orthorhombic Mn3Ti3O8 (Imm2) by r2SCAN+U -> volume 11.7 Å³/atom
monoclinic BaCuSeI (Cc) by r2SCAN+rVV10 -> volume 31.2 Å³/atom
tetragonal LiCu2P2 (I4/mmm) by r²SCAN -> volume 14.1 Å³/atom [expt.: volume 14.43 Å³/atom (diffraction)]
triclinic CaFeF6 (P-1) by r2SCAN+U -> volume 13.8 Å³/atom
monoclinic Rb2SnBr5Cl (Cm) by vdW-DF3-opt2 -> volume 32.4 Å³/atom
TlHgBr3 (Pnma) by r2SCAN+rVV10 -> volume 31.6 Å³/atom
orthorhombic VMoCl6 (Fdd2) by r2SCAN+U+rVV10 -> volume 23.9 Å³/atom
cubic Cs6Na2Te (Fm-3m) by GGA-PBE -> volume 87.9 Å³/atom
Mn3TiTe4 (P-3m1) by r²SCAN -> volume 24.4 Å³/atom
PdTa2Se6 (C2/m) by r2SCAN+rVV10 -> volume 22.3 Å³/atom
NaAgF2 (Fd-3m) by r²SCAN -> volume 13.5 Å³/atom
monoclinic Ba2ZnCl6 (P21/c) by r2SCAN+rVV10 -> volume 27.0 Å³/atom
CsRbI2 (P4/mmm) by r2SCAN+rVV10 -> volume 44.2 Å³/atom
Pd2Pt4Cu3Zn3 (P4/mmm), no spin by r²SCAN -> volume 13.7 Å³/atom
rhombohedral KAu3S2 (R-3m) by HSEsol -> volume 32.5 Å³/atom
orthorhombic Sc3Cu4Si4 (Immm) by r²SCAN -> volume 14.9 Å³/atom
hexagonal Zr2Fe3Ga (P63/mmc) by r²SCAN -> volume 15.2 Å³/atom
Na3Cd2IrO6 (C2/m) by r²SCAN -> volume 12.3 Å³/atom [expt.: volume 12.34 Å³/atom (diffraction)]
rhombohedral CaNiF6 (R-3m) by r²SCAN -> volume 11.2 Å³/atom
monoclinic Na3BaNbO5 (C2/m) by r2SCAN+rVV10 -> volume 14.8 Å³/atom
rhombohedral Ba3La4Bi6 (R3) by GGA-PBE -> volume 40.5 Å³/atom
maldonite (Au2Bi) by r²SCAN -> volume 21.5 Å³/atom [expt.: volume 20.87 Å³/atom (diffraction)]
NaRu3P3 (I4/mmm) by r2SCAN+rVV10 -> volume 15.9 Å³/atom
tetragonal BaPd2P2 (P4/mmm) by r2SCAN+rVV10 -> volume 20.6 Å³/atom